Computed values

InGaAl2Se6 in R3 | GW (G0W0 from PBEsol) | computed E_g (direct): 0.998 eV
GeSb2Se4, sheet | HSE06@PBE | computed E_g (direct): 0.760 eV
SrTiO3 in Imma, on the lattice of SrSnO3 | DFT-PBEsol | computed E_g (direct): 1.588 eV; vs experimental value: unstrained SrTiO3 (perovskite, Pm-3m): smallest direct gap 3.75 eV (ellipsometry)
MoSSe in P6_3mc, +1.5% biaxial strain in the (0001) plane | GFN1-xTB (tight binding) (remark: doubtful: it relaxed to a cell whose proportions differ from the given one's by over 8%) | computed E_g (direct): 1.123 eV
Cu2InGaO4 in P-3m1 | GW (G0W0 from PBE) | computed E_g (direct): 2.339 eV
Al3ScN4 in P-43m, +0.8% uniaxial strain along [110] | DFT-PBE | computed E_g (direct): 3.643 eV
Zn2ScAl3O8 in R-3m | hybrid DFT (HSE06) | computed E_g (direct): 5.463 eV
Sc2InGaO6 in R3 | revPBE | computed E_g (direct): 3.600 eV
Mg2ZnO3 in Immm, +3% biaxial strain in the (001) plane | PBE0@PBE | computed E_g (direct): 5.399 eV
CsMnI3 in P6_3/mmc | DFT (LDA) | computed E_g (direct): 1.537 eV
Mo2Se3Te in P3m1, +2.4% biaxial strain in the (0001) plane | HSE06@PBE | computed E_g (direct): 1.416 eV; vs experimental value: Mo2Se3Te (alloy, P63/mmc): optical gap 1.42 eV (1 layer, photoluminescence peak)
matlockite-type BaFCl, at 3 GPa | HSE06@PBE | computed E_g (direct): 6.782 eV
CdZnS2 in Cm | PBE0@PBE | computed E_g (direct): 3.305 eV
Ga6Al2TeSe7 in P3m1, +0.5% biaxial strain in the (10-10) plane | HSE06@PBE | computed E_g (direct): 1.280 eV
rock-salt TlCl in Fm-3m, on the lattice of KCl | DFT (r2SCAN) | computed E_g (direct): 2.455 eV; vs experimental value: unstrained TlCl (CsCl structure, Pm-3m): smallest direct gap 3.41 eV (4.2 K, X6+ to X6-)
LuBiGa2O6 in P4/mmm, on the lattice of LuBiAl2O6 | DFT-PBEsol (remark: doubtful: a control may not isolate what it is meant to, or may not be quite as described) | computed E_g (direct): 2.562 eV